First-principles data

compound, symmetry, case, functional, remark, result, measured
FrAsSe3, P21, "(100) facet, 14.8 Å film", HSE06, -, ionization potential (IP) 4.3 eV, -
Ga2AlPAs2, Imm2, "(010) facet, 11.9 Å film", HSE06, -, mean distance to the closest neighbouring atom 2.387 Å; film thickness t from the outermost nuclear positions 10.35 Å; min. internuclear distance 2.336 Å, -
BaAgF5, P-1, "neutral V_F defect (site 2 of 5), 28-atom cell, from the pure elements", HSE06, doubtful: it includes the strain energy of another functional's geometry, E_form 1.6 eV, -
Ba2AgIn2, C2/m, "Cd_In defect (3-fold site), 1 in 12", PBEsol, -, substitutional energy 0.3 eV, -
ZrTi6Ge4, R-3m, -, r2SCAN, -, V/N 17 Å^3/atom, -
CaInAs, P4/nmm, -, PBEsol, -, V/N 26 Å^3/atom, -
zinc blende magnesium sulfide, -, -, HSE06, -, V/N 23 Å^3/atom, MgS (Fm-3m): volume 17.61 Å³/atom (diffraction)
Nb5IrRh4, P4/mmm, -, HSE06, doubtful: it includes the strain energy of another functional's geometry, heat of formation -0.6 eV atom⁻¹, -
PtPdNi2, R-3m, "(11-20) surface, 6.7 Å film", HSE06, doubtful, electron work function 4.4 eV, -
Co2Hf3Si4, C2/m, "neutral Co_Si defect (3-fold site), 27-atom cell", HSE06, -, DOS near EF (about ±0.4 eV) 0.367 states/eV per atom, -
Ba3Zn4Ge2, C2/m, "(010) surface, 8.8 Å film", r²SCAN+SOC, -, theoretical band gap Eg 0.0 eV, -
CaZnO2, Pnma, "(001) facet, 5.3 Å film", HSE06, -, theoretical lowest direct band-gap energy E_dir 4.070 eV, -
AuBe5-type HfNi5, -, -, HSE12s, -, DOS near EF (about ±0.4 eV) 0.504 states/eV per atom; near-EF spin polarization -26.40 %; largest local spin magnetic moment μ_spin 1.422 μ_B, -
Rh2In2Sn, P-3m1, "(10-10) surface, 11.5 Å film", LDA, -, DOS near EF (about ±0.2 eV) 0.586 states/eV per atom, -
VPd3Cu2, P4/mmm, "(110) facet, 11.6 Å film", HSE06, doubtful: it includes the strain energy of another functional's geometry, surface formation energy 1.6 J m⁻², -
Ta3NbMo4, P4/mmm, "Ti substituting for Nb, 1 in 4", HSE06, -, substitutional energy 0.4 eV, -